monoclinic NiO$_2$ (space group C2/m, No. 12); Meep, on r²SCAN with the gap of HSE06; wire-grid extinction ratio at 365 nm: 45.6 dB; wire-grid transmittance at 365 nm: 61 %
CuCdZnAlTe4 (space group Pc); r²SCAN; formation energy: -0.49 eV per atom
YVO4 (space group I41/amd), temperature: 300; Boltzmann equation in PET-MAD, on a structure that the potential relaxed and DFT didn't; mean lattice thermal conductivity at 300 K by the Boltzmann equation in a learned potential: 9.40 W/(m K); lattice thermal conductivity in its best direction at 300 K by the Boltzmann equation in a learned potential: 13.28 W/(m K); lattice thermal conductivity in its worst direction at 300 K by the Boltzmann equation in a learned potential: 7.46 W/(m K); ratio of the best direction's lattice thermal conductivity to the worst's at 300 K by the Boltzmann equation in a learned potential: 1.78; mean lattice thermal conductivity with one isotope of each element at 300 K by the Boltzmann equation in a learned potential: 9.42 W/(m K); mean width of the phonons, as a share of their frequency, at 300 K by the Boltzmann equation in a learned potential: 1.79 % [experiment: thermal conductivity = 7 W/(m K) (single crystal, along a, undoped, approximate literature average)]
tetragonal Re$_2$VTa$_2$ (space group P4/mmm, No. 123), (1 1 1) slab; r²SCAN; work function: 4.53 eV
cubic TaKO$_3$, temperature: 300; Boltzmann equation in the hybrid HSE06; mean lattice thermal conductivity in HSE06 at 300 K: 6.6 W/(m K); lattice thermal conductivity in its worst direction at 300 K by the Boltzmann equation in HSE06: 6.57 W/(m K); ratio of the best direction's lattice thermal conductivity to the worst's at 300 K by the Boltzmann equation in HSE06: 1.00; mean width of the phonons, as a share of their frequency, at 300 K by the Boltzmann equation in HSE06: 4.34 %; share of the lattice thermal conductivity that is tunnelling between modes at 300 K by the Boltzmann equation in HSE06: 10.89 % [experiment: thermal conductivity = 13.1 W/(m K) (300 K)]
WP6F18 (space group R-3); r²SCAN+rVV10; volume: 14.3 Å³ per atom
cubic SnPtMgLi (space group F$\bar{4}$3m, No. 216); r²SCAN; net magnetic moment: 0.00 μB per atom
orthorhombic Fe$_2$BiGdO$_6$ (space group Pmn2$_1$, No. 31); TASK; calculated excess of the least direct gap over the band gap in TASK: 0.12 eV
orthorhombic LiN (space group Pnma, No. 62); r²SCAN; density: 2.06 g/cm³; energy above competing phases: 26 meV/atom; cohesive energy: 3.54 eV/atom; states at Fermi level: 0.23 per eV per atom
Cs2Pd3SnSe6 (space group R-3m), temperature: 300, bands: hse06, carriers: holes, doping: 19; strained cells' stresses (r²SCAN+rVV10); longitudinal modulus, as AMSET was given it: 48 GPa
monoclinic W$_4$ZrY$_7$N$_{16}$ (space group Pm, No. 6); r²SCAN; density: 6.57 g/cm³; energy above competing phases: 42 meV/atom; cohesive energy: 6.56 eV/atom; states at Fermi level: 0.20 per eV per atom
Mg3Sb2 (space group C2/m), (001) surface; r²SCAN; ionization potential: 4.23 eV [experiment: Mg3Sb2 (P-3m1): ionisation energy = 3.8 eV (photoemission threshold)]
Dy2Ni9Ga8 (space group R-3m); r²SCAN; lowest plasma frequency of any direction: 2.17 eV; highest plasma frequency of any direction: 4.31 eV; plasma frequency along a: 2.17 eV; plasma frequency along b: 2.17 eV; plasma frequency along c: 4.31 eV; root-mean-square Fermi velocity: 3.10 10⁵ m/s
monoclinic Tb₆IrSe₅ (space group No. 12); r²SCAN; shear modulus: 42 GPa; Young's modulus: 104 GPa
MgCd (space group Cmmm); r²SCAN; volume: 20.9 Å³ per atom [experiment: MgCd (Pmma): volume = 21.31 Å³/atom (diffraction)]
rhombohedral SnCd$_4$Mg$_3$Te$_8$ (space group R3m, No. 160); r²SCAN+rVV10 (remark: without LO-TO splitting); highest zone-center phonon frequency: 281 cm⁻¹